First-principles data

crystal & symmetry & system & experiment & method & remark & result \\
\hline
strontium hafnium tin oxide Sr$_{3}$HfSnO$_{7}$ & I4mm & - & - & r²SCAN & - & density 6.432 g cm⁻³; mean nearest-neighbor separation 2.173 Å; lattice parameter a 4.088 Å; c lattice constant 20.77 Å; ⟨d$_{NN}$⟩ (Sn site, 6-fold coordination) 2.044 Å \\
Tl2RhCl2Br4 & C2/m & - & - & r²SCAN & - & ⟨d$_{NN}$⟩ (Rh site, 6-fold coordination) 2.424 Å \\
samarium copper oxide SmCuO$_{3}$ & Pm$\bar{3}$m & - & - & PBEsol+SOC & - & DOS within ~0.2 eV of E$_{F}$ 1.529 states/eV per atom; maximum local spin moment 5.066 μ_B; max. abs. orbital moment on a single atom 1.764 μ_B \\
BaCaSeTe & P2/m & Pm site ordering, fraction of unlike pairs = 67% & - & r²SCAN & - & mean atomic volume 34.8 Å³/atom \\
BaCaTi2O6 & Amm2 & -3% biaxial strain in the (010) plane & - & GGA-PBEsol & - & mean atomic volume 11.6 Å³/atom \\
copper ruthenium silicide CuRuSi$_{2}$ & P4/mmm & - & - & PET-OMat-S (machine-learned potential) & - & ΔH$_{f}$ -0.15 eV atom⁻¹ \\
C$_{6}$H$_{14}$N$_{8}$NiO$_{2}$ & P2$_{1}$/c & pressurized to 8 GPa & - & mTASK & doubtful & harmonic mean of the directional hole effective masses 3.532 m_e \\
intermetallic BaCaBi & P4/nmm & with the lattice vectors of BaCaSb & - & mBEEF & - & DOS within ~0.2 eV of E$_{F}$ 1.445 states/eV per atom \\
Sr$_{3}$ZnTaNbO$_{9}$ & P3m1 & - & - & r²SCAN & - & calculated band-gap energy 3.50 eV \\
B1 cadmium(II) selenide & - & uniaxial strain ∥ [001]: -0.75% & - & r²SCAN & - & DOS within ~0.2 eV of E$_{F}$ 0.172 states/eV per atom; mean Fermi velocity ⟨v$_{F}$⟩ 3.139 10⁵ m/s; energy difference ΔE with respect to the unstrained lattice 0.483 meV atom⁻¹; uniaxial stress σ (positive in tension) -0.744 GPa \\
Ca2WInO6 & Fm-3m & - & - & r²SCAN & - & mean atomic volume 13.1 Å³/atom \\
magnesium manganese selenide Mg$_{2}$MnSe$_{3}$ & Imm2 & - & - & GGA-PBEsol & - & magnetization M 0.83 μB per atom \\
intermetallic TiMoCo$_{6}$ & P$\bar{6}$m2 & - & - & SCAN & - & calculated band-gap energy 0.00 eV \\
chromium molybdenum boride CrMoB$_{2}$ & Amm2 & - & - & optB88-vdW & - & DOS within ~0.2 eV of E$_{F}$ 0.582 states/eV per atom; mean Fermi velocity ⟨v$_{F}$⟩ 4.083 10⁵ m/s \\
SCOC & I4/mmm & - & volume = 17.63 Å³/atom (diffraction) & r²SCAN & - & mean atomic volume 17.7 Å³/atom \\
MgPbSn2Se4 & P2/m & +5.4% shear strain between [100] and [010] & - & r²SCAN & - & energy difference ΔE with respect to the unstrained lattice 6.780 meV atom⁻¹; shear stress component 1.541 GPa \\
intermetallic ReNi$_{5}$Al & P4/mmm & with the lattice vectors of MnNi$_{5}$Al & - & r²SCAN & - & bulk modulus 194 GPa \\
intermetallic Co$_{3}$Zn$_{2}$Pb & P$\bar{3}$m1 & - & - & PET-OMat-S (machine-learned potential) & - & lowest optical phonon frequency at Γ (imaginary shown as negative) 107.9 cm^-1 \\
HgI & I4/mmm & -2% biaxial strain in the (001) plane & HgI (I4/mmm): band gap = 2.37 eV (at 300 K, by optical absorption, on a single crystal) & evGW0@r²SCAN & - & calculated band-gap energy 2.83 eV \\
Mg$_{2}$InSbO$_{6}$ & R3 & uniaxial strain ∥ [0001]: -1% & - & GGA-PBEsol & - & calculated band-gap energy 2.32 eV \\
calcium manganese iodide Ca$_{2}$MnI$_{6}$ & R$\bar{3}$ & - & - & HSE & - & magnetization M 0.56 μB per atom \\
intermetallic Pu$_{3}$Sn & P4mm & (100) biaxial strain, ε = +1.5% & - & HSE & - & magnetization M 0.00 μB per atom \\
intermetallic Co$_{5}$Pt$_{2}$ & C2/m & - & - & EAM (force field) & - & lowest optical phonon frequency at Γ (imaginary shown as negative) 81.15 cm^-1 \\
Cd$_{2}$Be$_{6}$S$_{5}$Te$_{3}$ & P3m1 & - & - & PET-MAD-S 1.6 (machine-learned potential) & - & lowest optical phonon frequency at Γ (imaginary shown as negative) 22.36 cm^-1 \\